First-principles data

At the HSE06 level, Li₃AlGa₂S₃Se₃ [Cm] (lattice parameters set to In₃AlGa₂S₃Se₃ values) shows a theoretical lowest direct band-gap energy E_dir of 2.126 eV.

According to GFN1-xTB (tight binding), In₄PAs₂Sb [R3m] (+2% isotropic strain within the (0001) plane) has an atomic volume of 29.7 Å3/atom.

According to MACE-MPA-0 (machine-learned potential), La₅AlO₉ [R3] has a formation energy from the elements of -3.49 eV/atom.

According to GFN1-xTB (tight binding), GaInAs₂ [P3m1] has a softest optical mode frequency at q = 0 (negative if unstable) of 12.53 1/cm.

At the SevenNet-l3i5 (machine-learned potential) level, Na₂OsSe₄ [P6̄2m] shows a compression modulus of 29 GPa.

According to PBE+D3(BJ), WMoS₂Te₂ [P6̄m2] has a lattice parameter a of 3.307 angstrom, a unit-cell edge length c of 12.98 angstrom, a ρ_calc of 8.091 g/cm3 and a mean NN distance of 2.567 angstrom.

In the lab, MoP (P-6m2) shows a volume of 14.35 Å³/atom (diffraction). According to r2SCAN, WC-type molybdenum phosphide has an atomic volume of 14.4 Å3/atom.

At the PBEsol+U level, ZnInAlO₄ [R3m] shows a theoretical bandgap energy of 2.11 eV.

According to GLLB-SC, HfZr₂TiO₈ [Pm] (remark: doubtful) has a m_e* of 4.62 m₀.

According to optB88-vdW, ScAlN₂ [Pna2₁] has a m_h* (harmonic average over directions) of 0.866 m₀.

According to rev-vdW-DF2, Ge₃SiC₂ [P3m1] has a density of states within about 0.2 eV of the Fermi energy of 0.297 states/eV per atom.

According to PBEsol, In₃GaTe₄ [I422] (+2.25% isotropic strain within the (001) plane) has a strain energy of 4.426 meV per atom and a mean in-plane normal stress in the tension-positive convention of 1.056 GPa.

According to SevenNet-l3i5 (machine-learned potential), cubic zirconium nitride (uniaxially strained by -0.8% along [110]) has a softest optical mode frequency at q = 0 (negative if unstable) of 452.5 1/cm.

According to PET-OMat-S (machine-learned potential), an ultrathin sheet of GeSb₂SeTe₃ (strained -1.2% along both in-plane axes) has a strain energy of 1.494 meV per atom and a mean in-plane 2D stress (positive = tensile) of -0.916 N/m.

At the PBE level, Sc₂GeSiO₇ [Cm] (+0.8% isotropic strain within the (010) plane) shows a strain energy of 0.975 meV per atom and a mean in-plane normal stress in the tension-positive convention of 1.713 GPa.

At the SevenNet-l3i5 (machine-learned potential) level, ZrSi₃N₄ [R3̄m] (remark: without LO-TO splitting) shows an ω_max(Γ) of 700 1/cm.